Au3AgCu2 (P4/mmm, #123) by PET-OMAD-S (machine-learned potential) → min. optical phonon freq. at Γ (imag. as negative) 49.96 cm⁻¹
Li2Ga (Cmcm, #63) by HSE06 hybrid DFT → mean density of states in a window of roughly ±0.2 eV centred on EF 0.195 states/eV per atom
Ti2CN4 (P-3m1) by HSE06 hybrid DFT → density ρ 3.741 g/cm^3, average nearest-neighbor distance ⟨dNN⟩ 1.638 Å, lattice parameter a 3.295 Å, lattice parameter c 7.732 Å, average distance from the Ti site to its 4 nearest neighbors 1.972 Å
EuAgTeF (P4/nmm, #129) by SevenNet-0 (machine-learned potential) (remark: without LO-TO splitting) → top zone-centre optical mode 241 cm⁻¹
BaMg2As2O8 (R-3, #148), 3 GPa by r2SCAN meta-GGA → average volume per atom 12.4 Å³ per atom
wurtzite AlP by DFT (PBEsol) → average volume per atom 20.4 Å³ per atom
CdIn2O4 (P-42m, #111) by SevenNet-l3i5 (machine-learned potential) → min. optical phonon freq. at Γ (imag. as negative) 76.70 cm⁻¹
NbSnPtS6 (P3m1) by DFT-LDA (remark: doubtful: it includes the strain energy of another functional's geometry) → formation enthalpy -0.72 eV per atom
Na2YBiTe4 (P2/m, #10) by DFT-LDA (remark: doubtful) → effective mass of electrons 0.18 m0
CSi2 (C2/m, #12) by PET-OMAD-S (machine-learned potential) → average volume per atom 13.1 Å³ per atom
CuAgS4O10 (P-1, #2), in the unit cell of CuAgSe4O10 by rVV10 → magnetic moment 0.00 μ_B/atom
theta-Al2O3, biaxially strained by -1% in the (001) plane by DFT (PBEsol) (remark: without LO-TO splitting) → top zone-centre optical mode 819 cm⁻¹; vs experimental value: unstrained Al2O3 (corundum, R-3c): highest zone-centre phonon = 751 cm⁻¹ (ceramic, Raman backscattering)